crystal	symmetry	system	theory	remark	result	experiment
Pb2BiTaO6	Fm-3m	-	PW91	-	mean atomic volume 15.8 A^3/atom	-
Cs5NaSe3	P-62m	-	PBE	-	density 3.544 g cm⁻³; average nearest-neighbour interatomic distance 3.287 Å; unit-cell edge length a 9.726 Å; unit-cell edge length c 5.288 Å; Cs-site bond distance averaged over the first neighbor shell 3.736 Å	-
InAl5P2As4	Pmm2	-	GFN1-xTB (tight binding)	-	incompressibility 68 GPa	-
InGaN2	P3m1	-	LDA	-	mean atomic volume 13.2 A^3/atom	-
HfVN2	P-6m2	lattice parameters set to HfTiN2 values	PBEsol	-	average nearest-neighbour interatomic distance 2.164 Å; average V-site bond length (6 nearest neighbors) 2.140 Å	-
Ni (nickel)	Fm-3m	-	MS2	-	density of states N(E) averaged over approximately E_F ± 0.2 eV 1.088 states/eV per atom; average v_F 3.830 10⁵ m/s; spin polarization near E_F -72.87 %; maximum atom-resolved spin moment 0.844 Bohr magnetons	ordered moment 0.62 μB (for Ni, neutron scattering)
ordered W0.5Mo0.5S2	P-6m2	(0001) biaxial strain, ε_∥ = +2.25%, ε_⊥ = 0	PBE+D3(BJ)	-	static dielectric constant 12.5	-
cubic barium metastannate	-	-	rSCAN	-	frequency of the lowest Γ-point optical mode (negative values denote imaginary frequencies) 136.3 cm⁻¹	-
ordered Cd0.8Hg0.2Se	P3m1	-	r2SCAN	-	theoretical E_g^dir 0.364 eV	-
ordered Hf0.5Zr0.5N	Amm2	-	PBEsol	-	density of states N(E) averaged over approximately E_F ± 0.4 eV 0.251 states/eV per atom	-
MnFe2PdNi2	Cm	+2.4% biaxial strain in the (001) plane	LDA	-	density of states N(E) averaged over approximately E_F ± 0.2 eV 1.057 states/eV per atom; spin polarization near E_F 12.18 %; maximum atom-resolved spin moment 2.942 Bohr magnetons	-
zinc-blende CdTe	F-43m	on the lattice of HgTe	r2SCAN	without LO-TO splitting	highest Γ-point phonon frequency 135 cm⁻¹	unstrained CdTe (F-43m): highest zone-centre phonon 141 cm⁻¹ (Raman scattering)
CoSi (cobalt monosilicide)	Fm-3m	-	PBE	doubtful: it includes the strain energy of another functional's geometry	formation enthalpy 0.11 eV atom⁻¹	CoSi (P213): formation enthalpy -100.42 kJ/mol
chalcopyrite zinc silicon diphosphide	-	-	r2SCAN	-	CBM effective mass 0.35 m₀	electron mass 0.11 m_e
InTe (indium(II) telluride)	-	2D slab	PET-OMAD-S (machine-learned potential)	without LO-TO splitting	highest Γ-point phonon frequency 200 cm⁻¹	-
In5AlSb6	Cm	-	r2SCAN	-	theoretical VBM–CBM gap 0.31 eV	-